Computed values

Formula	Symmetry	System	Functional	Remark	Result	experiment
TlCl2Br	Cm	-	LDA	doubtful: it includes the strain energy of another functional's geometry	ΔE$_{f}$ -0.8 eV/atom	-
LiNbO3-type TiZnO$_{3}$	#161	-1.5% equibiaxial strain in (0001)	MACE-MPA-0 (machine-learned potential)	-	V/N 10 Å³/atom	-
Cu$_{2}$Sc$_{2}$Sr$_{3}$O$_{5}$S$_{2}$	#139	-	HSE06	-	crystallographic density D$_{x}$ 4.810 g/cc; average nearest-neighbor distance ⟨d$_{NN}$⟩ 2.273 Å; lattice constant a 4.067 Å; length of lattice vector c 26.04 Å; ⟨d$_{NN}$⟩ (S site, 4-fold coordination) 2.441 Å	a = 4.076, c = 25.985 Å (diffraction)
VWGeSi$_{3}$	#38	-	PET-MAD-S 1.6 (machine-learned potential)	-	B$_{0}$ 183 GPa	-
AlGaPAs	#160	uniaxially strained by -3% along [0001], zero transverse strain	HSE06	-	calculated E$_{gap}$ 1.9 eV	-
NaK$_{2}$RbBr$_{4}$	#10	(001) in-plane biaxial strain of +3%, no out-of-plane cell relaxation	HSE06	-	calculated E$_{gap}$ 5.1 eV	-
Ga$_{2}$In$_{2}$As$_{3}$Sb	#156	uniaxial strain ∥ [1$\bar{1}$00]: -1.6%	r2SCAN+D3(BJ)+SOC	-	V/N 27 Å³/atom	-
Ni4BP	P4/mmm	-	LDA	-	electronic DOS in a window of about ±0.2 eV centered on the Fermi energy 0.459 states/eV per atom	-
CaBa$_{2}$Te$_{3}$	#164	-	LC-ωPBE	-	calculated E$_{gap}$ 6.8 eV	-
SiSe$_{2}$	#122	+3.6% equibiaxial strain in (001)	PBEsol	-	elastic strain energy 3.510 meV/atom; average in-plane normal stress (+ tensile, − compressive) 0.682 GPa	-
AlIn$_{3}$P$_{3}$As	#38	-	GAM	-	V/N 26 Å³/atom	-
Li$_{2}$SiSSe$_{2}$	#36	-	HSE06	without LO-TO splitting	ω$_{max}$(Γ) 486 cm-1	-
Al$_{3}$Ag$_{4}$	#71	-	PET-MAD-S 1.6 (machine-learned potential)	-	softest optical mode frequency at q = 0 (negative if unstable) 47.13 cm-1	-
InCdSbS	#8	-	optPBE-vdW	-	V/N 32 Å³/atom	-
YHfN2	R-3m	-	r2SCAN	-	basal-plane resistivity due to electron-phonon scattering at 300 K 12.78 μΩ·cm; ρ$_{c}$ (phonon-limited, 300 K) 11.33 μΩ·cm; EPC constant λ 0.443; conduction-electron mean free path at 300 K 10.02 nm	-
AlGa$_{3}$BP$_{5}$	#160	uniaxial strain ∥ [11$\bar{2}$0]: -1.5%	PET-MAD-S 1.6+D3(BJ) (machine-learned potential)	without LO-TO splitting	ω$_{max}$(Γ) 710 cm-1	-
PbSnGe$_{3}$Si$_{3}$	#6	-	LDA	-	V/N 24 Å³/atom	-
HgZnS$_{2}$	#31	-	r2SCAN+D3(BJ)-ATM	doubtful	mean clamped-ion dielectric constant 6.872; long-wavelength refractive index n$_{∞}$ averaged over polarisation directions 2.621	-
In3Ga2P3Sb2	R3m	-	r2SCAN+D3(BJ)+SOC	doubtful: it includes the strain energy of another functional's geometry	ΔE$_{f}$ -0.2 eV/atom	-
Nb3Al2	P4/mbm	-	PBEsol	-	B$_{0}$ 167 GPa	-
Mg2Zn2S3Te	Amm2	at 3 GPa	PBEsol	-	softest optical mode frequency at q = 0 (negative if unstable) 38.44 cm-1	-
SnCo$_{2}$Sc	#225	(001) in-plane biaxial strain of +3%, no out-of-plane cell relaxation	r2SCAN	-	softest optical mode frequency at q = 0 (negative if unstable) 150.0 cm-1	-
GaAlNa$_{2}$S$_{4}$	#82	-	HISS	-	calculated smallest direct gap 4.841 eV	-
Zn$_{3}$Mg$_{2}$Se$_{3}$S$_{2}$	#8	-	r2SCAN	-	ΔE$_{f}$ -1.1 eV/atom	-